Simulation summary

* monoclinic Hf2ZrTiSi4 (Pm, #6), ε_biax = +1.6% in the (010) plane, all other strains zero: r²SCAN electronic density of states near the Fermi level (within about 0.2 eV) 0.251 states/eV per atom, strain energy per atom 9.333 meV/atom, ⟨σ_∥⟩ (tension positive) 5.475 GPa
* InN: r2SCAN+SOC mean atomic volume 15.6 A^3/atom; vs measured: volume = 15.39 Å³/atom (diffraction)
* tetragonal CuO (P42/mmc, #131), +1.2% uniaxial deformation along [001]: LAK electronic density of states near the Fermi level (within about 0.2 eV) 0.548 states/eV per atom, ⟨v_F⟩ 2.985 10⁵ m/s, strain energy per atom 1.191 meV/atom, uniaxial stress (+ tensile, − compressive) 2.899 GPa
* tetragonal MnFeCo2 (P4/mmm, #123): GGA-PBEsol electronic density of states near the Fermi level (within about 0.2 eV) 0.594 states/eV per atom, ⟨v_F⟩ 2.827 10⁵ m/s, spin polarization P close to the Fermi level 63.23 %, largest local spin magnetic moment μ_spin 2.971 μB